Simulation summary

compound	symmetry	system	functional	remark	result	lab value
ordered Hf0.5Zr0.5O2	Pc, No. 7	-3% (001) biaxial strain	GGA-PBEsol	-	volume 10.6 Å³ per atom	-
HfSnSe4	-	two-dimensional crystal, strained +0.5% along both in-plane axes	GGA-PBEsol	-	mean distance to the nearest neighbour 2.679 Å; height between the outermost atoms 3.165 Å; shortest distance from Hf to its first shell of neighbours 2.666 Å; longest distance from Hf to its first shell of neighbours 2.689 Å	-
ordered W0.5Mo0.5Te2	P-6m2, No. 187	pressure: 2 GPa	rev-vdW-DF2	-	volume 24.5 Å³ per atom	-
LaAuO2	R-3m, No. 166	pressure: 10 GPa	PET-OMat-S (machine-learned potential)	-	volume 18.0 Å³ per atom	-
Ag3Cu3SnSb	Pmm2, No. 25	pressure: 16 GPa	GGA-PBE	-	volume 15.3 Å³ per atom	-
Ba2SrHfTi2O9	Cmmm, No. 65	-	vdW-DF	-	mean electron effective mass 0.76 electron masses	-
WSSe	-	two-dimensional crystal	GGA-PBEsol	-	ionization potential 5.38 eV	-
Pt2AuAg	Pmm2, No. 25	-	EAM (force field)	-	volume 15.7 Å³ per atom	-
Cu2CN2	I4/mmm	-0.75% biaxial strain in the (100) plane	vdW-DF-cx	without LO-TO splitting	highest zone-center phonon frequency 1948 cm⁻¹	-
WZ indium monophosphide	-	-	PET-OMat-S (machine-learned potential)	without LO-TO splitting	highest zone-center phonon frequency 313 cm⁻¹	InP (zinc blende (B3), F-43m): highest zone-centre phonon = 306.9 cm⁻¹ (confocal micro-Raman)
LuTaO4	Pmn21	-	GGA-PBEsol	doubtful	hole mass (harmonic mean over directions) 2.941 m_e	-
W3Ti	Cmmm	-	MACE-MPA-0 (machine-learned potential)	-	formation energy -0.03 eV per atom	-
NiCuAl	P3m1	-	MACE-MPA-0 (machine-learned potential)	without LO-TO splitting	highest zone-center phonon frequency 310 cm⁻¹	-
niobium monophosphide	I4_1md, No. 109	uniaxial [001] strain of +3%	GGA-PBEsol	-	theoretical band gap 0.00 eV	unstrained NbP (I41md): band gap = 0 eV (a metal, no gap)
diniobium pentoxide	Cmmm, No. 65	uniaxial [100] strain of +1.2%	WC	-	energy relative to the unstrained cell 1.459 meV/atom; uniaxial stress, positive in tension 2.742 GPa	-
Ga4NP3	R3m, No. 160	-	BLYP	doubtful: it includes the strain energy of another functional's geometry	formation energy -0.29 eV per atom	-
HfZrS2TeSe	Pm	-3.6% biaxial strain in the (001) plane	PBE+D3(BJ)	-	energy relative to the unstrained cell 25.07 meV/atom; mean in-plane stress, positive in tension -4.685 GPa	-
NiPt7Si8	Pm, No. 6	-	GGA-PBE	-	density of states within about 0.4 eV of the Fermi level 0.267 states/eV per atom	-
Sc2AlN3	Immm, No. 71	-3% (001) biaxial strain	GGA-PBEsol	without LO-TO splitting	highest zone-center phonon frequency 651 cm⁻¹	-
Sn3S5Se	P3m1, No. 156	-2.25% (0001) biaxial strain	DFT-LDA	-	volume 21.5 Å³ per atom	-
copper indium oxide	P4mm, No. 99	-	DFT-LDA	-	density of states within about 0.2 eV of the Fermi level 0.298 states/eV per atom; mean Fermi velocity 5.656 10⁵ m/s	-
Cu2CoCrO4	C2/m, No. 12	-	PBE+U	-	volume 10.4 Å³ per atom	-
FePtSb	P-62m, No. 189	pressure: 4 GPa	GGA-PBE	-	change in volume -3.236 %	-
Ruddlesden–Popper Ba3Zr2O7	-	-	GGA-PBEsol	-	volume 15.9 Å³ per atom	-
In5N2P3	Imm2, No. 44	-	MACE-MPA-0 (machine-learned potential)	-	formation energy -0.02 eV per atom	-
barium metastannate	Pm-3m, No. 221	at the lattice parameters of BaFeO3	PET-OMat-S (machine-learned potential)	-	shear modulus (Hill average) 120.1 GPa; Young's modulus (Hill average) 306.7 GPa; elastic constant C11 413.1 GPa; elastic constant C12 137.3 GPa; elastic constant C44 109.5 GPa; Poisson's ratio (Hill average) 0.277	unstrained BaSnO3 (Pm-3m): shear modulus = 99.9 GPa (polycrystal, 95% dense, ultrasonic pulse-echo), Young's modulus = 244 GPa (powder, ultrasonic pulse-echo), Poisson's ratio = 0.221 (polycrystal, 95% dense, ultrasonic pulse-echo)
low cristobalite (silicon(IV) oxide)	-	-	GGA-PBE	-	formation energy -2.61 eV per atom	formation enthalpy = -909.5 kJ/mol (α-cristobalite, 298 K)
orthorhombic germanium(II) sulfide	Pnma, No. 62	-	rev-vdW-DF2	-	energy relative to the rocksalt structure -42.14 meV/atom	-
Mg2CdZnO4	C2/m, No. 12	-1% (100) biaxial strain	GGA-PBEsol	-	volume 10.4 Å³ per atom	-
Cd4SSeTe2	Pm, No. 6	pressure: 0.5 GPa	GGA-PBE	-	longest distance from Cd to its first shell of neighbours 2.853 Å; change in volume -1.180 %	-
gamma-trisilicon tetranitride	Fd-3m, No. 227	+1% (001) biaxial strain	PBE0@PBE	-	theoretical band gap 5.22 eV	unstrained Si3N4 (γ, spinel, Fd-3m): band gap = 5.05 eV
Gd2GaSbO7	Imma, No. 74	-	PBE+U	-	formation energy -2.96 eV per atom	-